DFT results

ordered Sc0.5Al0.5N [P3m1], -1.5% biaxial strain in the (0001) plane by DFT-HSE06 => calculated VBM–CBM gap 4.5 eV
BeTe [F-43m], -1.6% biaxial strain in the (001) plane by LAK => calculated VBM–CBM gap 2.5 eV [expt.: unstrained BeTe (F-43m): band gap = 2.8 eV (indirect)]
ordered K0.25Na0.75Cl [Pm-3m] by GW (G₀W₀@PBE) => calculated VBM–CBM gap 7.7 eV
zinc-blende GaAs [F-43m], at 6 GPa by GW (G₀W₀@LDA) => calculated VBM–CBM gap 1.6 eV [expt.: GaAs (sphalerite, F-43m) at ambient pressure: band gap = 1.42 eV (298 K)]
Li2MoO4 [Fd-3m] by AM05 => calculated VBM–CBM gap 3.8 eV
zinc-blende GaSb, +1.5% uniaxial strain along [111] by PBE0 => calculated VBM–CBM gap 1.4 eV [expt.: unstrained GaSb (zinc blende, F-43m): band gap = 0.72 eV (300 K, optical absorption)]
ordered Zn0.75Cd0.25S [P-43m] by HSE06@PBE => calculated VBM–CBM gap 2.9 eV [expt.: Zn0.75Cd0.25S (alloy, P63mc): band gap = 3.2 eV (film, optical absorption)]
zinc-blende InP, +1.5% uniaxial strain along [001] by GW (G₀W₀@LDA) => calculated VBM–CBM gap 1.2 eV [expt.: unstrained InP (zincblende, F-43m): band gap = 1.34 eV (300 K, direct)]
NaCl-type BaS, at 1 GPa by HSE06@PBE => calculated VBM–CBM gap 3.0 eV [expt.: BaS (Fm-3m) at ambient pressure: band gap = 3.81 eV (an indirect gap, at an unstated temperature)]
CaMg2As2 [P-3m1] by GW (G₀W₀@PBE) => calculated VBM–CBM gap 2.0 eV
rock-salt MgO, +1% biaxial strain in the (110) plane by PBE0@PBE => calculated VBM–CBM gap 7.0 eV [expt.: unstrained MgO (Fm-3m): band gap = 7.83 eV]
β-Sn [I41/amd], -1.6% biaxial strain in the (001) plane by DFT (LDA) => calculated VBM–CBM gap 0.0 eV [expt.: unstrained Sn (I41/amd): band gap = 0 eV (a metal, no gap)]
zinc-blende BeSe [F-43m], at 12 GPa by HSE06@PBE => calculated VBM–CBM gap 3.2 eV [expt.: BeSe (F-43m) at ambient pressure: band gap = 4.0 eV]
cassiterite (SnO2), -3% biaxial strain in the (001) plane by DFT-r2SCAN => calculated VBM–CBM gap 2.0 eV [expt.: unstrained SnO2 (rutile, P42/mnm): band gap = 3.7 eV (0 K)]
zinc-blende CdS, at 4 GPa by DFT-HSE06 => calculated VBM–CBM gap 2.0 eV [expt.: CdS (sphalerite, F-43m) at ambient pressure: band gap = 2.42 eV (298 K)]
SnGeSSe [R3m], +3% biaxial strain in the (0001) plane by RPBE => calculated VBM–CBM gap 0.7 eV
hexagonal diamond Si, at 4 GPa by GW (G₀W₀@PBE) => calculated VBM–CBM gap 0.8 eV [expt.: Si (4-layer polytype, P63/mmc) at ambient pressure: band gap = 1.2 eV (optical transmission)]
AlBP2 [R3m], -1% biaxial strain in the (11-20) plane by RPBE => calculated VBM–CBM gap 0.4 eV
fluorite CdF2, +1.6% biaxial strain in the (001) plane, other dimensions held by DFT-PBEsol => calculated VBM–CBM gap 2.8 eV [expt.: unstrained CdF2 (Fm-3m): band gap = 8.0 eV (approximate value)]
marcasite-type FeSe2 by PBE0 => calculated VBM–CBM gap 2.2 eV [expt.: band gap = 0.9 eV]
B2AsN [P-4m2] by DFT-HSE06 => calculated VBM–CBM gap 0.6 eV
β-brass (CuZn), +2% biaxial strain in the (111) plane by DFT-PBE => calculated VBM–CBM gap 0.0 eV [expt.: unstrained CuZn (Pm-3m): band gap = 0 eV (metallic, no gap)]
ordered AlSb0.75As0.25 [P-43m] by PBE0 => calculated VBM–CBM gap 2.1 eV
HfNiGe [F-43m], -1.2% biaxial strain in the (001) plane by GW (G₀W₀@PBEsol) => calculated VBM–CBM gap 1.1 eV
AlBNP [R3m], +4.5% shear strain between [1-100] and [0001] by vdW-DF2 => calculated VBM–CBM gap 1.3 eV
ordered Sn0.25Si0.75 [P-4m2], +0.75% biaxial strain in the (001) plane by DFT-HSE06 => calculated VBM–CBM gap 0.9 eV
TaW2Cu [F-43m] by DFT-r2SCAN => calculated VBM–CBM gap 0.0 eV
CsAu [Pm-3m], +1% biaxial strain in the (001) plane, other dimensions held by DFT-PBEsol => calculated VBM–CBM gap 0.8 eV [expt.: unstrained CsAu (Pm-3m): optical gap = 2.5 eV (strong excitonic absorption threshold, weaker absorption at lower energies, optical absorption)]
TaV [Pm-3m] by DFT-PBEsol => calculated VBM–CBM gap 0.0 eV
BaCuSF [P4/nmm] by LAK => calculated VBM–CBM gap 2.1 eV [expt.: band gap = 3.2 eV (optical measurement)]
B4 ZnO, -1.6% biaxial strain in the (0001) plane by HSE06@PBE => calculated VBM–CBM gap 2.6 eV [expt.: unstrained ZnO (P63mc): band gap = 3.3 eV (298 K)]
wurtzite AlN [P63mc], at 6 GPa by PBE+D3(BJ) => calculated VBM–CBM gap 4.4 eV [expt.: AlN (wurtzite, P63mc) at ambient pressure: band gap = 5.9 eV (300 K)]